* holmium orthoferrite perovskite: r²SCAN+U (remark: 4f moments left out) site magnetic moment (max.) 3.93 Bohr magnetons, magnetic polarization J 0.00 T, E(lowest non-FM order) − E(FM) -205 meV per magnetic atom [measured: ordered moment = 7.5 μB (for Ho, 1.25 K, neutron powder diffraction), saturation magnetisation = 0.00917 T (orthoferrite, weak net moment of canted antiferromagnet)]